Calculated properties

When CaNaAuGeS4 in C2 (-3% biaxial strain in the (010) plane) is calculated with PBEsol, the volume is 22.1 Å³ per atom.

When Nb5Cr2 in R-3m is calculated with PET-OMat-S (machine-learned potential), the volume is 16.4 Å³ per atom.

When UNCl (P4/nmm) is measured, the volume is 17.97 Å³/atom (diffraction). When uranium nitride chloride in P4/nmm is calculated with PBEsol, the volume is 16.9 Å³ per atom.

We ran PBEsol on InSbO2 in R-3m and found that its volume is 15.9 Å³ per atom.

When ScNiBi2 in P4/nmm (at 0.5 GPa) is calculated with r2SCAN, the volume is 22.2 Å³ per atom.

When BaGa2Se2Te2 in Cccm is calculated with r2SCAN, the volume is 33.1 Å³ per atom.

When CSe2 in P42/mnm (started as P42/mnm) is calculated with optB88-vdW, the volume is 30.0 Å³ per atom.

We ran MACE-MPA-0 (machine-learned potential) on CaEuFe4Si4 in Cmmm and found that its volume is 15.6 Å³ per atom.

When CrMoCN in P3m1 (-1% isotropic strain within the (0001) plane) is calculated with SevenNet-l3i5 (machine-learned potential), the volume is 9.6 Å³ per atom.

We ran r2SCAN on W5Mo in C2/m and found that its volume is 15.9 Å³ per atom.

When Pt4AuZn3 in I4/mmm is calculated with r2SCAN, the volume is 14.8 Å³ per atom.

We ran PBEsol on YFe2Ge2 in I4/mmm (+2.25% isotropic strain within the (001) plane) and found that its volume is 15.7 Å³ per atom.